DFT results

DFT-r2SCAN gives BaB2S4 (Cccm) a field gradient Vzz (Ba) of 9.75 ×10²¹ V/m², a field gradient's asymmetry (Ba) of 0.02, a quadrupole coupling size (Ba) of 55.7 MHz, a highest NQR line (Ba) of 27.8 MHz, a field gradient Vzz (B) of -0.121 ×10²¹ V/m² and a field gradient's asymmetry (B) of 0.11.
r2SCAN+rVV10 gives C20H22CuO4 (P-1) a field gradient Vzz (Cu) of -6.11 ×10²¹ V/m², a field gradient's asymmetry (Cu) of 0.87, a quadrupole coupling size (Cu) of 32.5 MHz and a highest NQR line (Cu) of 18.2 MHz.
DFT-r2SCAN predicts that MgPd6Pt2 (P42/mnm) has a field gradient Vzz (Mg) of 0.33 ×10²¹ V/m², a field gradient's asymmetry (Mg) of 0.46, a quadrupole coupling size (Mg) of 1.61 MHz and a highest NQR line (Mg) of 0.464 MHz.
DFT-r2SCAN gives BaPt4In (F-43m) a field gradient Vzz (Ba) of 0.00 ×10²¹ V/m² and a field gradient Vzz (In) of 0.00 ×10²¹ V/m².
DFT-r2SCAN gives RuSb (Pnma) a field gradient Vzz (Ru) of 5.18 ×10²¹ V/m², a field gradient's asymmetry (Ru) of 0.27, a quadrupole coupling size (Ru) of 57.7 MHz, a highest NQR line (Ru) of 17.1 MHz, a field gradient Vzz (Sb) of -11.9 ×10²¹ V/m² and a field gradient's asymmetry (Sb) of 0.81.
DFT-r2SCAN gives CaCu4Ag (F-43m) a field gradient Vzz (Ca) of 0.00 ×10²¹ V/m², a field gradient Vzz (Cu) of -5.02 ×10²¹ V/m², a field gradient's asymmetry (Cu) of 0.00, a quadrupole coupling size (Cu) of 26.7 MHz, a highest NQR line (Cu) of 13.3 MHz and a field gradient Vzz (Ag) of 0.00 ×10²¹ V/m².
DFT-r2SCAN gives Y3FeZn (C2/m) a field gradient Vzz (Fe) of -1.95 ×10²¹ V/m², a field gradient's asymmetry (Fe) of 0.82, a field gradient Vzz (Zn) of 3.87 ×10²¹ V/m², a field gradient's asymmetry (Zn) of 0.27, a quadrupole coupling size (Zn) of 11.4 MHz and a highest NQR line (Zn) of 3.37 MHz.
r2SCAN+U predicts that FeSe3O9 (Cc) has a field gradient Vzz (Fe) of 17.2 ×10²¹ V/m² and a field gradient's asymmetry (Fe) of 0.19.
DFT-r2SCAN gives NiRhBi2 (P-3m1) a field gradient Vzz (Ni) of -2.20 ×10²¹ V/m², a field gradient's asymmetry (Ni) of 0.00, a quadrupole coupling size (Ni) of 8.63 MHz, a highest NQR line (Ni) of 4.32 MHz, a field gradient Vzz (Rh) of -2.81 ×10²¹ V/m² and a field gradient's asymmetry (Rh) of 0.00.
r2SCAN+rVV10 gives C10H14Cl6S2Sb2 (P21/c) a field gradient Vzz (Sb) of -18.3 ×10²¹ V/m², a field gradient's asymmetry (Sb) of 0.49, a quadrupole coupling size (Sb) of 241 MHz, a highest NQR line (Sb) of 69.3 MHz, a field gradient Vzz (S) of -19.2 ×10²¹ V/m² and a field gradient's asymmetry (S) of 0.80.
DFT-r2SCAN predicts that MgIn2GaSn2 (Ibam) has a field gradient Vzz (Sn) of -6.97 ×10²¹ V/m² and a field gradient's asymmetry (Sn) of 0.24.
DFT-r2SCAN gives FeNiP (I-4m2) a field gradient Vzz (Fe) of -1.96 ×10²¹ V/m², a field gradient's asymmetry (Fe) of 0.00, a field gradient Vzz (Ni) of 1.01 ×10²¹ V/m², a field gradient's asymmetry (Ni) of 0.00, a quadrupole coupling size (Ni) of 3.96 MHz and a highest NQR line (Ni) of 1.98 MHz.
DFT-r2SCAN gives MgCo4Al8 (I4/mmm) a field gradient Vzz (Mg) of 0.53 ×10²¹ V/m², a field gradient's asymmetry (Mg) of 0.05, a quadrupole coupling size (Mg) of 2.53 MHz, a highest NQR line (Mg) of 0.758 MHz, a field gradient Vzz (Co) of 5.58 ×10²¹ V/m² and a field gradient's asymmetry (Co) of 0.82.
DFT-r2SCAN predicts that Ca2Pd2Zn3 (C2/m) has a field gradient Vzz (Ca) of -2.58 ×10²¹ V/m², a field gradient's asymmetry (Ca) of 0.42, a quadrupole coupling size (Ca) of 2.54 MHz, a highest NQR line (Ca) of 0.535 MHz, a field gradient Vzz (Pd) of 10.6 ×10²¹ V/m² and a field gradient's asymmetry (Pd) of 0.57.
DFT-r2SCAN predicts that MgAlIO6 (P-31c) has a field gradient Vzz (O) of 13.8 ×10²¹ V/m², a field gradient's asymmetry (O) of 0.51, a quadrupole coupling size (O) of 8.57 MHz and a highest NQR line (O) of 2.46 MHz.
DFT-r2SCAN gives Ca3Pd2In3Ge (P-62m) a field gradient Vzz (Ca) of 1.09 ×10²¹ V/m², a field gradient's asymmetry (Ca) of 0.98, a quadrupole coupling size (Ca) of 1.08 MHz, a highest NQR line (Ca) of 0.208 MHz, a field gradient Vzz (Pd) of 11.9 ×10²¹ V/m² and a field gradient's asymmetry (Pd) of 0.00.
DFT-r2SCAN gives Rb2PdF4 (P4/mmm) a field gradient Vzz (Rb) of 1.81 ×10²¹ V/m², a field gradient's asymmetry (Rb) of 0.28, a quadrupole coupling size (Rb) of 5.85 MHz, a highest NQR line (Rb) of 2.96 MHz, a field gradient Vzz (F) of 14.5 ×10²¹ V/m² and a field gradient's asymmetry (F) of 0.04.
r2SCAN+rVV10 gives BaYb2I6 (P-31m) a field gradient Vzz (I) of -12.6 ×10²¹ V/m², a field gradient's asymmetry (I) of 0.47, a quadrupole coupling size (I) of 210 MHz and a highest NQR line (I) of 60.6 MHz.
DFT-r2SCAN predicts that VCrP2 (Pmc21) has a field gradient Vzz (V) of 3.54 ×10²¹ V/m², a field gradient's asymmetry (V) of 0.83, a quadrupole coupling size (V) of 4.45 MHz, a highest NQR line (V) of 0.883 MHz, a field gradient Vzz (Cr) of -0.87 ×10²¹ V/m² and a field gradient's asymmetry (Cr) of 0.51.
DFT-r2SCAN gives Y2Nb2Ge2C (I4/mmm) a field gradient Vzz (Y) of -8.11 ×10²¹ V/m², a field gradient's asymmetry (Y) of 0.00, a field gradient Vzz (Nb) of -24.6 ×10²¹ V/m², a field gradient's asymmetry (Nb) of 0.18, a quadrupole coupling size (Nb) of 190 MHz and a highest NQR line (Nb) of 31.7 MHz.
DFT-r2SCAN gives FeCo2Al4 (I4/mmm) a field gradient Vzz (Al) of 2.97 ×10²¹ V/m², a field gradient's asymmetry (Al) of 0.38, a quadrupole coupling size (Al) of 10.5 MHz and a highest NQR line (Al) of 3.07 MHz.
r2SCAN+rVV10 gives As2TeSe6 (C2/m) a field gradient Vzz (As) of 2.14 ×10²¹ V/m², a field gradient's asymmetry (As) of 0.63, a quadrupole coupling size (As) of 16.1 MHz, a highest NQR line (As) of 8.55 MHz, a field gradient Vzz (Te) of 7.04 ×10²¹ V/m² and a field gradient's asymmetry (Te) of 0.15.
DFT-r2SCAN predicts that V3RuRh2 (Cmmm) has a field gradient Vzz (Ru) of 5.20 ×10²¹ V/m², a field gradient's asymmetry (Ru) of 0.07, a quadrupole coupling size (Ru) of 57.8 MHz and a highest NQR line (Ru) of 17.3 MHz.
DFT-r2SCAN gives La3FeAlS7 (P63) a field gradient Vzz (Al) of -0.40 ×10²¹ V/m², a field gradient's asymmetry (Al) of 0.20, a quadrupole coupling size (Al) of 1.43 MHz and a highest NQR line (Al) of 0.425 MHz.
r2SCAN+U predicts that Na2BaCuV2O8 (C2/c) has a field gradient Vzz (Na) of -0.95 ×10²¹ V/m², a field gradient's asymmetry (Na) of 0.24, a quadrupole coupling size (Na) of 2.38 MHz, a highest NQR line (Na) of 1.20 MHz, a field gradient Vzz (Ba) of -11.6 ×10²¹ V/m² and a field gradient's asymmetry (Ba) of 0.07.
DFT-r2SCAN gives LaMn5Si3 (Cmcm) a field gradient Vzz (La) of 3.41 ×10²¹ V/m², a field gradient's asymmetry (La) of 0.77, a quadrupole coupling size (La) of 17.0 MHz and a highest NQR line (La) of 3.41 MHz.
DFT-r2SCAN predicts that RuIrF6 (R-3) has a field gradient Vzz (Ru) of 17.3 ×10²¹ V/m², a field gradient's asymmetry (Ru) of 0.00, a quadrupole coupling size (Ru) of 193 MHz, a highest NQR line (Ru) of 57.8 MHz, a field gradient Vzz (F) of 17.1 ×10²¹ V/m² and a field gradient's asymmetry (F) of 0.47.
DFT-r2SCAN predicts that Li3VO4 (Pnma) has a field gradient Vzz (V) of 0.51 ×10²¹ V/m², a field gradient's asymmetry (V) of 0.80, a quadrupole coupling size (V) of 0.637 MHz and a highest NQR line (V) of 0.127 MHz. Measurements on Li3VO4 (Pmn21) find a quadrupole coupling of 1.44 MHz (for V, for ⁵¹V, at room temperature, by nuclear magnetic resonance, on a single crystal).
DFT-r2SCAN predicts that Ba4InIr3O12 (C2/m) has a field gradient Vzz (In) of 0.88 ×10²¹ V/m², a field gradient's asymmetry (In) of 0.47, a quadrupole coupling size (In) of 16.4 MHz and a highest NQR line (In) of 2.69 MHz.
r2SCAN+rVV10 gives KAgThCl6 (P-31c) a field gradient Vzz (Th) of -3.67 ×10²¹ V/m², a field gradient's asymmetry (Th) of 0.00, a quadrupole coupling size (Th) of 276 MHz, a highest NQR line (Th) of 82.8 MHz, a field gradient Vzz (Cl) of -3.48 ×10²¹ V/m² and a field gradient's asymmetry (Cl) of 0.11.
DFT-r2SCAN predicts that ScCoSi3 (Cmmm) has a field gradient Vzz (Sc) of 1.83 ×10²¹ V/m², a field gradient's asymmetry (Sc) of 0.25, a quadrupole coupling size (Sc) of 9.71 MHz, a highest NQR line (Sc) of 2.07 MHz, a field gradient Vzz (Co) of -3.57 ×10²¹ V/m² and a field gradient's asymmetry (Co) of 0.07.
DFT-r2SCAN gives Hf3VC2As2 (P3m1) a field gradient Vzz (V) of -1.21 ×10²¹ V/m², a field gradient's asymmetry (V) of 0.50, a quadrupole coupling size (V) of 1.52 MHz and a highest NQR line (V) of 0.318 MHz.